r2SCAN+rVV10 predicts that Nb6RbSe8 (P-3) has a V/N of 20.8 Å^3/atom.
r2SCANh gives Ca7MgSi8Te8O48 (P312) a V/N of 11.6 Å^3/atom.
r2SCAN+rVV10 gives Zn2TiO4 (P4322) a V/N of 10.7 Å^3/atom. When it is measured, the volume is 10.81 Å³/atom (diffraction).
hybrid DFT (HSE06) gives Sn4TiO10 (P-421m) a V/N of 11.7 Å^3/atom.
DFT (r2SCAN) gives Y6ZrO12 (R-3) a V/N of 13.8 Å^3/atom.
DFT (r2SCAN) gives SnAl2Au2 (P-3m1) a V/N of 20.4 Å^3/atom.
r2SCAN+rVV10 predicts that thallium calcium chloride (Pnma) has a V/N of 28.4 Å^3/atom.
DFT (r2SCAN) predicts that MnCu2GeSe4 (Pmn21) has a V/N of 22.3 Å^3/atom.
r2SCAN0 predicts that TaZr6LaBa8O24 (Pm-3m) has a V/N of 15.1 Å^3/atom.
rev-vdW-DF2 predicts that InSiSe3 (R-3) has a V/N of 25.1 Å^3/atom.
DFT (PBEsol) predicts that Heusler Zn2AuCu has a V/N of 13.9 Å^3/atom. Experimentally, it has a volume of 14.26 Å³/atom (diffraction).
DFT (r2SCAN) gives SnCo8 (I4/mmm) a V/N of 11.8 Å^3/atom.
optB86b-vdW gives MoSe11F72 (P-3) a V/N of 14.0 Å^3/atom.
DFT (r2SCAN) predicts that BaSrHfZrO6 (F-43m) has a V/N of 14.4 Å^3/atom.
DFT (r2SCAN) predicts that RaCa7Zr12O32 (Cm) has a V/N of 14.7 Å^3/atom.
DFT (r2SCAN) gives In3NbTi4 (P4/mmm) a V/N of 18.5 Å^3/atom.
DFT (r2SCAN) gives Y2CTe (P63/mmc) a V/N of 22.5 Å^3/atom.
DFT (r2SCAN) predicts that CoWSi (Pnma) has a V/N of 12.4 Å^3/atom.
DFT (r2SCAN) gives Ge5Te6 (C2/m) a V/N of 31.0 Å^3/atom.
DFT (r2SCAN) predicts that Sr2O2F2 (C2/m) has a V/N of 16.5 Å^3/atom.
DFT (r2SCAN) predicts that BiIrS (P213) has a V/N of 19.7 Å^3/atom.
DFT (r2SCAN) gives orthorhombic lanthanum gallate (Pnma) a V/N of 11.9 Å^3/atom. In the lab, it shows a volume of 11.74 Å³/atom (diffraction).
DFT (PBEsol) predicts that AlMo2TiC2 MAX phase has a V/N of 11.9 Å^3/atom.
DFT (r2SCAN) predicts that dititanium carbide (P42/mnm) has a V/N of 13.1 Å^3/atom.